{"compound": "AgHgPO4", "space_group": "Fdd2", "system": "Tl on Hg's site", "method": "the study of a defect in HSE06 (with r²SCAN's lattice and size correction)", "HSE06 donor ionization energy [eV]": 0.85, "HSE06 defect acceptor level above the VBM [eV]": 1.14, "HSE06 energy separation between the deepest defect level and the nearest band edge [eV]": 0.85}
{"compound": "brannerite-type magnesium metavanadate", "method": "r²SCAN+rVV10", "density [g/cm³]": 3.76, "energy relative to competing phases [meV atom⁻¹]": -10, "energy of cohesion [eV per atom]": 5.90}
{"compound": "SnBe₂SiAs₄", "space_group": "I-4", "system": "vanadium incorporated on the Si sublattice", "method": "r²SCAN, against HSE06's band edges", "acceptor ionization energy [eV]": 0.28, "deepest defect level measured from the nearest band edge [eV]": 0.28, "defect PL peak position [eV]": 0.91, "classical energy barrier to non-radiative capture at the defect [eV]": 1.65}
{"compound": "In₂Cu₂TeS₃", "space_group": "C2", "method": "derived from HSE06, and from the study of doping limits (r²SCAN+rVV10, against HSE06's band edges)", "Fermi energy range ΔEF between the two doping limits [eV]": 1.31}
{"compound": "LiAs", "space_group": "P21/c", "method": "r²SCAN+rVV10", "atomic volume [A^3/atom]": 17.8, "experiment": "volume = 18.01 Å³/atom (diffraction)"}
{"compound": "GaHg₂AgTe₄", "space_group": "I-42m", "system": "start: HSE06", "method": "G₀W₀@HSE06", "lowest direct HSE06+G0W0 bandgap [eV]": 0.75, "Eg^dir − Eg (HSE06+G0W0) [eV]": 0.00}
{"compound": "Ag₂SrSiS₄", "space_group": "I-42m", "method": "r²SCAN", "atomic volume [A^3/atom]": 21.9}
{"compound": "Ga4GeSb2S", "space_group": "I-42m", "method": "r²SCAN+rVV10", "ΔHf [eV per atom]": -0.24}
{"compound": "Ba16MnHf7O32", "space_group": "P4/mmm", "method": "PBE0", "remark": "the magnetic order is undecided", "total magnetic moment per atom [μB per atom]": 0.05}
{"compound": "Cu2MgSiS4", "space_group": "Pmn21", "system": "interstitial Na", "method": "the study of a defect (r²SCAN, against HSE06's band edges)", "defect formation energy E_f (EF at midgap, most favorable chemical potentials) [eV]": 2.24, "interstitial formation energy at mid-gap (elemental reference) [eV]": 0.38}
{"compound": "RhHoSr₃O₆", "space_group": "R-3c", "system": "(11-20) surface plane", "method": "r²SCAN", "remark": "4f levels left out", "ionisation energy [eV]": 2.83}
{"compound": "Mg2ZnS3", "space_group": "Cmc21", "system": "gap: HSE06, wavelength: 589, thickness: 500", "method": "r²SCAN with independent particles and HSE06's gap, at 589 nm", "index of refraction at λ = 589 nm (if hν is below the direct bandgap)": 2.13, "Δn at 589 nm (for hν < direct Eg)": 0.017}